First-principles data

Ba2NiZn3Si2 (space group No. 156) was studied in r²SCAN, where its ρ equals 5.360 g/cm^3, its average distance from each atom to its closest neighbor equals 2.666 Å, its a-axis lattice constant equals 4.189 Å, its unit cell dimension c equals 11.94 Å and its average distance from the Zn site to its 6 nearest neighbors equals 2.617 Å.
MgInSnAs (space group No. 99) was studied in PBEsol, where its ρ equals 5.915 g/cm^3, its average distance from each atom to its closest neighbor equals 2.815 Å, its a-axis lattice constant equals 3.757 Å, its unit cell dimension c equals 6.618 Å and its average distance from the As site to its 12 nearest neighbors equals 3.224 Å.
Zr2TaCu3 (space group No. 123) was studied in r²SCAN, where its ρ equals 9.352 g/cm^3 and its average distance from each atom to its closest neighbor equals 2.740 Å.
TaMnCoAl (space group No. 216) (biaxial ε∥ = +1.6%, (110) plane) was studied in HSE06, where its ρ equals 10.26 g/cm^3, its average distance from each atom to its closest neighbor equals 2.544 Å, its smallest first-neighbour distance of aluminum equals 2.542 Å, its longest center-to-vertex distance in the Al coordination polyhedron equals 2.591 Å and its out-of-plane strain ε⊥ for the (110) orientation equals -0.863 %.
Cu2Co3In3 (space group P-62m) was studied in r²SCAN, where its ρ equals 8.465 g/cm^3, its average distance from each atom to its closest neighbor equals 2.531 Å, its a-axis lattice constant equals 6.150 Å, its unit cell dimension c equals 3.883 Å and its average distance from the Cu site to its 9 nearest neighbors equals 2.668 Å.
Pb4GeTe5 (space group No. 166) was studied in r²SCAN, where its ρ equals 7.708 g/cm^3, its average distance from each atom to its closest neighbor equals 3.194 Å, its a-axis lattice constant equals 4.531 Å, its unit cell dimension c equals 55.95 Å and its average distance from the Pb site to its 6 nearest neighbors equals 3.252 Å.
Within HSE06, FrRb2TaTe4 (space group P-42m) (P222 order with 67% unlike pairs) is found to have a ρ of 4.772 g/cm^3, an average distance from each atom to its closest neighbor of 3.029 Å, an a-axis lattice constant of 9.206 Å and a unit cell dimension c of 8.914 Å.
Within PBEsol, MnFe4Pt3 (space group Pmm2) (remark: not the ground state; doubtful) is found to have a ρ of 14.01 g/cm^3, an average distance from each atom to its closest neighbor of 2.527 Å, an a-axis lattice constant of 2.660 Å, a cell length b of 8.455 Å, a unit cell dimension c of 4.554 Å and an average distance from the Pt site to its 12 nearest neighbors of 2.647 Å.
C5H4N2O3S2 (space group P-1) (at 0.5 GPa) was studied in r2SCAN+D3(BJ), where its ρ equals 2.018 g/cm^3, its average distance from each atom to its closest neighbor equals 1.232 Å, its smallest first-neighbour distance of sulfur equals 1.732 Å, its longest center-to-vertex distance in the S coordination polyhedron equals 1.757 Å and its ΔV/V0 equals -2.599 %.
Within r²SCAN, AgHg2ScSe2S2 (space group P1) is found to have a ρ of 6.035 g/cm^3, an average distance from each atom to its closest neighbor of 2.527 Å, an a-axis lattice constant of 7.294 Å, a cell length b of 7.306 Å, a unit cell dimension c of 8.496 Å and an average distance from the Sc site to its 4 nearest neighbors of 2.523 Å.
VSi (space group No. 198) was studied in r²SCAN, where its ρ equals 5.020 g/cm^3, its average distance from each atom to its closest neighbor equals 2.377 Å, its a-axis lattice constant equals 4.711 Å and its average distance from the V site to its 13 nearest neighbors equals 2.696 Å.
Within PBEsol, KNdO2 (space group No. 166) is found to have a ρ of 5.293 g/cm^3, an average distance from each atom to its closest neighbor of 2.474 Å, an a-axis lattice constant of 3.557 Å, a unit cell dimension c of 18.50 Å and an average distance from the Nd site to its 6 nearest neighbors of 2.364 Å. Experiment gives it a density of 5.15 g/cm³ (α-NaFeO2 type, powder, directly measured, not X-ray density) and a = 3.59, c = 18.65 Å (α-NaFeO2 type, X-ray powder diffraction).
Within PBEsol, LaNiPd3In (space group R3m) is found to have a ρ of 10.01 g/cm^3, an average distance from each atom to its closest neighbor of 2.725 Å, an a-axis lattice constant of 5.382 Å, a unit cell dimension c of 12.53 Å and an average distance from the La site to its 16 nearest neighbors of 3.140 Å.
MoBO4 (space group I-4) was studied in r²SCAN, where its ρ equals 3.346 g/cm^3, its average distance from each atom to its closest neighbor equals 1.530 Å, its a-axis lattice constant equals 4.681 Å, its unit cell dimension c equals 7.736 Å and its average distance from the Mo site to its 4 nearest neighbors equals 1.831 Å.
Within HSE06, ordered Ba0.5Sr0.5Ge2O3 (space group No. 38) is found to have a ρ of 4.862 g/cm^3, an average distance from each atom to its closest neighbor of 2.001 Å, an a-axis lattice constant of 7.741 Å, a cell length b of 6.037 Å, a unit cell dimension c of 8.938 Å and an average distance from the Ge site to its 3 nearest neighbors of 1.887 Å.
Within r²SCAN, NiPt3Se4 (space group No. 69) is found to have a ρ of 9.542 g/cm^3, an average distance from each atom to its closest neighbor of 2.374 Å, an a-axis lattice constant of 7.153 Å, a cell length b of 7.331 Å, a unit cell dimension c of 12.74 Å and an average distance from the Se site to its 4 nearest neighbors of 2.412 Å.
Within PBEsol, AgBiTe2 (space group P4/mmm) is found to have a ρ of 8.335 g/cm^3, an average distance from each atom to its closest neighbor of 3.052 Å, an a-axis lattice constant of 4.321 Å, a unit cell dimension c of 6.105 Å and a shortest interatomic distance involving Bi of 3.052 Å. Experiment gives AgBiTe2 (phase not stated) a density of 8.14 g/cm³ (X-ray density).
Within r²SCAN, PbGe2SSe2 (space group No. 44) is found to have a ρ of 6.004 g/cm^3, an average distance from each atom to its closest neighbor of 2.656 Å, an a-axis lattice constant of 3.939 Å, a cell length b of 5.754 Å, a unit cell dimension c of 13.24 Å and an average distance from the Pb site to its 6 nearest neighbors of 3.064 Å.
Within r²SCAN, CaCd5Se6 (space group No. 12) is found to have a ρ of 6.312 g/cm^3, an average distance from each atom to its closest neighbor of 2.812 Å, an a-axis lattice constant of 7.020 Å, a cell length b of 12.17 Å, a unit cell dimension c of 7.022 Å and a β angle of the conventional unit cell of 109.3 °.
Within r²SCAN, CaSiF6 (space group R-3) is found to have a ρ of 2.867 g/cm^3, an average distance from each atom to its closest neighbor of 1.767 Å, an a-axis lattice constant of 5.141 Å, a unit cell dimension c of 13.83 Å and an average distance from the Ca site to its 6 nearest neighbors of 2.266 Å. When CaSiF6 (R-3) is measured, a = 5.35, c = 13.583 Å (laboratory powder X-ray diffraction). When CaSiF6 (phase not stated) is measured, the density is 2.66 g/cm³ (291 K).
TiWCo5Pt (space group Pmm2) was studied in r²SCAN, where its ρ equals 12.62 g/cm^3, its average distance from each atom to its closest neighbor equals 2.504 Å, its a-axis lattice constant equals 3.581 Å, its cell length b equals 3.642 Å, its unit cell dimension c equals 7.280 Å and its average distance from the W site to its 12 nearest neighbors equals 2.551 Å.
Within HSE06, BaMnBi2O8 (space group No. 12) is found to have a ρ of 6.470 g/cm^3, an average distance from each atom to its closest neighbor of 1.975 Å, an a-axis lattice constant of 8.620 Å, a cell length b of 5.610 Å, a unit cell dimension c of 7.842 Å and a β angle of the conventional unit cell of 92.38 °.
Within PBEsol, MgCuSe2 (space group No. 187) is found to have a ρ of 4.706 g/cm^3, an average distance from each atom to its closest neighbor of 2.511 Å, an a-axis lattice constant of 4.349 Å, a unit cell dimension c of 5.296 Å and an average distance from the Cu site to its 5 nearest neighbors of 2.566 Å.
Within r²SCAN, Sc4FeSeS2 (space group No. 10) is found to have a ρ of 4.185 g/cm^3, an average distance from each atom to its closest neighbor of 2.469 Å, an a-axis lattice constant of 6.626 Å, a cell length b of 3.537 Å, a unit cell dimension c of 6.678 Å and a β angle of the conventional unit cell of 106.2 °.
BaRu2BiP (space group No. 107) was studied in r²SCAN, where its ρ equals 8.277 g/cm^3, its average distance from each atom to its closest neighbor equals 2.610 Å, its a-axis lattice constant equals 4.158 Å, its unit cell dimension c equals 13.45 Å and its average distance from the Bi site to its 4 nearest neighbors equals 2.680 Å.
In2HfBr5I (space group No. 107) was studied in r2SCAN+rVV10, where its ρ equals 5.127 g/cm^3, its average distance from each atom to its closest neighbor equals 2.797 Å, its a-axis lattice constant equals 7.348 Å, its unit cell dimension c equals 11.21 Å and its average distance from the In site to its 14 nearest neighbors equals 3.866 Å.
BaNa2GeSSe3 (space group No. 1) was studied in HSE06, where its ρ equals 3.958 g/cm^3, its average distance from each atom to its closest neighbor equals 2.528 Å, its a-axis lattice constant equals 6.433 Å, its cell length b equals 6.504 Å, its unit cell dimension c equals 6.740 Å and its average distance from the Na site to its 5 nearest neighbors equals 3.031 Å.
Nb2Ni (space group Fmmm) was studied in r²SCAN, where its ρ equals 8.799 g/cm^3, its average distance from each atom to its closest neighbor equals 2.610 Å, its a-axis lattice constant equals 3.556 Å, its cell length b equals 4.192 Å, its unit cell dimension c equals 12.38 Å and its average distance from the Ni site to its 12 nearest neighbors equals 2.731 Å.
KScSe2 (space group No. 156) was studied in PBEsol, where its ρ equals 3.631 g/cm^3, its average distance from each atom to its closest neighbor equals 2.801 Å, its a-axis lattice constant equals 3.968 Å, its unit cell dimension c equals 8.118 Å and its average distance from the K site to its 4 nearest neighbors equals 3.107 Å.
Within PBEsol, Zn2PtO4 (space group No. 65) is found to have a ρ of 8.098 g/cm^3, an average distance from each atom to its closest neighbor of 2.055 Å, an a-axis lattice constant of 6.009 Å, a cell length b of 8.672 Å, a unit cell dimension c of 3.068 Å and an average distance from the Zn site to its 6 nearest neighbors of 2.161 Å.
Within r2SCAN+rVV10, WPt2S4Se2 (space group No. 156) is found to have a ρ of 7.977 g/cm^3, an average distance from each atom to its closest neighbor of 2.429 Å, an a-axis lattice constant of 3.503 Å, a unit cell dimension c of 16.85 Å and an average distance from the W site to its 6 nearest neighbors of 2.513 Å.
CaMgPb2P4 (space group Aem2) was studied in r²SCAN, where its ρ equals 4.347 g/cm^3, its average distance from each atom to its closest neighbor equals 2.584 Å, its a-axis lattice constant equals 8.776 Å, its cell length b equals 8.581 Å and its unit cell dimension c equals 12.23 Å.